compound & space group & case & functional & remark & result & measured \\
\hline
NaAgCl2 & P4/mmm & - & WC & - & V/N 20.8 A^3/atom & - \\
ordered CdS₀.₇₅Se₀.₂₅ & P3m1 & at p = 8 GPa & DFT-PBE & - & V/N 23.9 A^3/atom & - \\
CoNi₃O₄ & Cmmm & +3% strain along [001], no Poisson relaxation & HSEsol & - & largest single-site spin moment (m_max) 2.631 Bohr magnetons & - \\
Mn2CoNi & Pmmm & +2.25% biaxial strain in the (100) plane, other dimensions held & DFT-PBE & - & DOS within ~0.4 eV of EF 1.233 states/eV per atom; degree of spin polarisation around EF -28.07 %; largest single-site spin moment (m_max) 2.778 Bohr magnetons; energy difference ΔE with respect to the unstrained lattice 5.010 meV atom⁻¹; direction-averaged in-plane stress σip (positive for tension) 4.896 GPa & - \\
Pb₂ZrNbO₆ & P4mm & - & DFT-PBEsol & doubtful: it includes the strain energy of another functional's geometry & relative total energy (Fm3̄m phase taken as zero) -8.69 meV atom⁻¹ & - \\
ScTlSe₂ & R3̄m & under uniaxial strain of -3.6% in the [0001] direction & PET-OMat-S (machine-learned potential) & - & energy difference ΔE with respect to the unstrained lattice 7.002 meV atom⁻¹; uniaxial stress (tension positive) -2.300 GPa & - \\
YSc2InN4 & Pmm2 & - & PET-OMat-S+D3(BJ) (machine-learned potential) & - & V/N 12.4 A^3/atom & - \\
TaWGe & P3m1 & - & DFT-PBEsol & - & DOS within ~0.2 eV of EF 0.582 states/eV per atom; average Fermi velocity 4.453 10⁵ m/s & - \\
ordered GeS₀.₂₅Se₀.₇₅ & Pm & - & GLLB-SC & - & CBM effective mass 0.27 m0 & - \\
LaYHf₂O₇ & Imma & biaxial ε∥ = +1%, (100) plane & DFT-PBEsol & - & CBM effective mass 0.65 m0 & - \\
ZnWO₄ & P2/c & under uniaxial strain of +0.75% in the [100] direction & MACE-MPA-0 (machine-learned potential) & - & V/N 11.6 A^3/atom & unstrained ZnWO4 (P2/c): volume 11.03 Å³/atom (diffraction) \\
GaS & - & freestanding sheet, isotropic in-plane strain of +4.5% & DFT-PBE & - & average nearest-neighbour interatomic distance 2.409 Å; z_max − z_min of the atomic positions 4.499 Å; shortest S nearest-neighbour distance 2.409 Å; maximum first-shell S–neighbour separation r_max 2.409 Å & - \\
In3GaS6 & R3 & - & DFT-PBE & - & V/N 21.8 A^3/atom & - \\
Zn3SSeTe & P3m1 & - & DFT-PBEsol & - & calculated minimum direct energy gap 0.347 eV & - \\
GaAs & P6₃/mmc & - & DFT (r2SCAN) & - & ρ 6.282 g/cc; average nearest-neighbour interatomic distance 2.675 Å; lattice constant a 3.736 Å; cell parameter along the c axis 6.326 Å; minimum distance from Ga to any other atom 2.675 Å & GaAs (zincblende, F-43m): density 5.32 g/cm³ (300 K) \\
NiHgF₃ & Pm3̄m & opposite spins on successive (001) layers & DFT (LDA) & - & net magnetization 0.00 μ_B/atom & - \\